Simulation summary

Compound  Space group  System  Theory  Remark  Volume [Å³/atom]  experiment
BeHgGe2As4  I-42m  -  PET-MAD-S 1.6 (machine-learned potential)  -  22.5  -
bismuth gallium telluride BiGaTe3  R3m  -  PBEsol  -  28.7  -
barium zirconium sulfide Ba4Zr3S10  I4/mmm  -1.5% strain applied along the [110] axis  HSE06  -  26.1  -
nickel zinc oxide Ni3ZnO7  R-3  +1% (0001) biaxial strain  HSE06  -  10.2  -
intermetallic Ca2NiCu3Ga4  P-4m2  -  MACE-MPA-0 (machine-learned potential)  -  17.8  -
CdAsI  P21/m  -3% (001) biaxial strain  LDA  -  30.2  -
intermetallic Ta8Ru3Zn  P4/mmm  -  PET-OMat-S (machine-learned potential)  -  16.8  -
yttrium sulfide Y2S3  Fddd  -  MACE-MPA-0 (machine-learned potential)  -  26.5  Y2S3 (P21/m): volume 23.57 Å³/atom (293 K, diffraction)
Mn4Al4Si3Ge  I4mm  spins ferromagnetic  r2SCAN  doubtful  14.1  -
Zn3NbAu4  P4/mmm  -  PBEsol  -  15.7  -
Mo2In2C  P63/mmc  +1% biaxial strain in the (0001) plane  r2SCAN  -  16.9  -
Zn4Au4ScYSr2  C2/m  -  r2SCAN  -  22.2  -
KF2H  R-3m  -  SevenNet-0 (machine-learned potential)  -  17.9  KF2H (I4/mcm): volume 13.68 Å³/atom (diffraction)
InSbTe3  P3m1  -  r2SCAN+D3(BJ)  -  32.3  -
Fe2Co  P-3m1  -  PBEsol  -  11.0  -
In4N3P  R3m  -  r2SCAN  -  17.8  -
NbPdSi  Pnma  +1% uniaxial strain along [100]  HISS  -  14.9  -
C18H10S4  P-1  pressurized to 6 GPa  PET-OMAD-S+D3(BJ) (machine-learned potential)  -  9.1  -
AlYCO  R-3m  -  SevenNet-0 (machine-learned potential)  -  13.5  -
C2MgN2Se2  P21/c  pressurized to 4.5 GPa  PET-OMAD-S+D3(BJ) (machine-learned potential)  -  15.3  -
intermetallic TaAl5  R32  -  HSE06  -  16.1  -
intermetallic WRh4  I4/m  -  r2SCAN  -  14.1  -
1T-ZrTe2  -  +2% strain applied along the [11-20] axis  LDA  -  27.6  -
calcium lanthanum yttrium telluride CaLaY2Te4  P2/m  +0.8% strain applied along the [001] axis  PBEsol  -  29.9  -